Computed values

Q: What does r²SCAN give for ScLuAl2O6 in No. 164?
A: The hole eff. mass (directional harmonic avg.) is 1.163 mₑ.

Task: estimate the r²SCAN+rVV10 result for antiferroelectric lead zirconate (+3% biaxial strain in the (001) plane).
Answer: hole eff. mass (directional harmonic avg.) 0.706 mₑ

Task: estimate the HSE result for Cs2Ba2AsSb in No. 99 (remark: doubtful).
Answer: hole eff. mass (directional harmonic avg.) 0.910 mₑ

Task: estimate the r²SCAN+D3(BJ) result for γ-nitrogen (remark: doubtful).
Answer: hole eff. mass (directional harmonic avg.) 5.356 mₑ

Q: What does GGA-PBEsol give for YRhZn4 in F-43m?
A: The hole eff. mass (directional harmonic avg.) is 0.138 mₑ and the median optical transition energy is 2.045 eV.

Task: estimate the vdW-DF-cx result for AlGaS2Se in No. 36 (+1.6% biaxial strain in the (010) plane, other dimensions held).
Answer: hole eff. mass (directional harmonic avg.) 0.863 mₑ

Q: What does LDA give for C10H4N2S2 in P-1 (at 2 GPa)?
A: The hole eff. mass (directional harmonic avg.) is 1.419 mₑ.

Q: What does GLLB-SC give for wurtzite-derived Zn2PN3?
A: The hole eff. mass (directional harmonic avg.) is 0.894 mₑ.

Task: estimate the BEEF-vdW result for AlGeTaO6 in No. 102 (+2% uniaxial strain along [001]).
Answer: hole eff. mass (directional harmonic avg.) 1.664 mₑ

Q: What does mBJ give for Be2Zn2STe3 in No. 25 (at 1 GPa)?
A: The hole eff. mass (directional harmonic avg.) is 0.391 mₑ and the median optical transition energy is 5.766 eV.

Task: estimate the r²SCAN result for MgCdHg2Te4 in No. 25.
Answer: hole eff. mass (directional harmonic avg.) 0.159 mₑ, Hill shear modulus 13.81 GPa, VRH-averaged elastic modulus E 37.10 GPa, Poisson's ratio from the Hill-averaged bulk and shear moduli 0.343 and isotropic aggregate VP 3.052 km s⁻¹

Task: estimate the r²SCAN+rVV10 result for CaSnBr4 in C2/m.
Answer: hole eff. mass (directional harmonic avg.) 0.751 mₑ, Hill shear modulus 8.40 GPa, VRH-averaged elastic modulus E 21.53 GPa and Poisson's ratio from the Hill-averaged bulk and shear moduli 0.282

Q: What does r²SCAN+D4 give for C12H12S4 in No. 14 (at 4 GPa)?
A: The hole eff. mass (directional harmonic avg.) is 0.624 mₑ.

Q: What does GGA-PBEsol give for SiO2 in P21/c (-2.25% biaxial strain in the (100) plane, other dimensions held) (remark: doubtful)?
A: The hole eff. mass (directional harmonic avg.) is 3.044 mₑ.

Q: What does rVV10 give for C4H11NO2S in No. 31 (+1.12% shear strain between [100] and [001])?
A: The hole eff. mass (directional harmonic avg.) is 1.432 mₑ, the strain energy per atom is 0.055 meV/atom and the τ is 0.182 GPa.

Q: What does r²SCAN give for LiAgAlInS4 in I-4 (+2.25% shear strain between [001] and [100]) (remark: doubtful)?
A: The hole eff. mass (directional harmonic avg.) is 1.587 mₑ.

Q: What does r²SCAN give for Al2Ga3N3As2 in C2 (-3% biaxial strain in the (001) plane)?
A: The hole eff. mass (directional harmonic avg.) is 1.266 mₑ, the strain energy per atom is 20.30 meV/atom and the avg. in-plane stress (+ = tension) is -7.509 GPa.

Q: What does mTASK give for SrSbO3 in No. 12 (remark: doubtful)?
A: The hole eff. mass (directional harmonic avg.) is 0.773 mₑ.

Q: What does v2-sregTM give for 3R-molybdenum disulfide (+1.5% shear strain between [1-100] and [0001])?
A: The hole eff. mass (directional harmonic avg.) is 0.792 mₑ.
Experimentally, unstrained MoS2 (2H, P63/mmc) has a hole mass of 0.8 m_e (in the basal plane, 20 K, ARPES).

Task: estimate the GLLB-SC result for Mg2SiS4 in No. 164.
Answer: hole eff. mass (directional harmonic avg.) 2.809 mₑ

Task: estimate the GGA-PBEsol result for rhombohedral sodium azide.
Answer: hole eff. mass (directional harmonic avg.) 2.232 mₑ

Task: estimate the vdW-DF result for delafossite LaCuO2 in No. 166 (+3% biaxial strain in the (11-20) plane) (remark: doubtful).
Answer: hole eff. mass (directional harmonic avg.) 2.794 mₑ

Q: What does TM give for Al2Ti2O7 in C2/c (at 12 GPa)?
A: The hole eff. mass (directional harmonic avg.) is 2.249 mₑ.

Task: estimate the TASK result for fluorite calcium fluoride (+0.5% uniaxial strain along [111]).
Answer: hole eff. mass (directional harmonic avg.) 2.138 mₑ

Q: What does GGA-PBEsol give for CsGeBiI6 in No. 162?
A: The hole eff. mass (directional harmonic avg.) is 1.192 mₑ, the maximum phonon frequency at Γ (simulation cell) is 167.5 cm^-1 and the E − E(P312 ordering) is 44.92 meV/atom.

Q: What does TASK give for silicon tetrachloride in No. 217 (at 1 GPa)?
A: The hole eff. mass (directional harmonic avg.) is 2.057 mₑ and the median optical transition energy is 12.75 eV.

Q: What does HSE give for tetragonal SrSnO3 in I4/mcm (+1.5% biaxial strain in the (001) plane) (remark: doubtful)?
A: The hole eff. mass (directional harmonic avg.) is 1.645 mₑ.

Q: What does TM give for Tl2SeCl4Br2 in I4/mmm (-1.5% biaxial strain in the (001) plane)?
A: The hole eff. mass (directional harmonic avg.) is 6.899 mₑ.

Task: estimate the r²SCAN result for ScCsSe2O8 in P-3m1 (on the lattice of ScTlSe2O8) (remark: doubtful: two programs disagree under PBEsol).
Answer: hole eff. mass (directional harmonic avg.) 2.868 mₑ

Q: What does r²SCAN give for NaScAg2Cl6 in R3 (at 1.5 GPa) (remark: doubtful: two programs disagree under PBEsol)?
A: The hole eff. mass (directional harmonic avg.) is 3.157 mₑ.

Task: estimate the r²SCAN result for KAg3CdC6N6 in No. 149 (+1.5% biaxial strain in the (0001) plane).
Answer: hole eff. mass (directional harmonic avg.) 0.957 mₑ, strain energy per atom 0.086 meV/atom and avg. in-plane stress (+ = tension) 0.211 GPa

Q: What does MS1 give for Al6MoO12 in R-3 (remark: doubtful)?
A: The hole eff. mass (directional harmonic avg.) is 1.018 mₑ.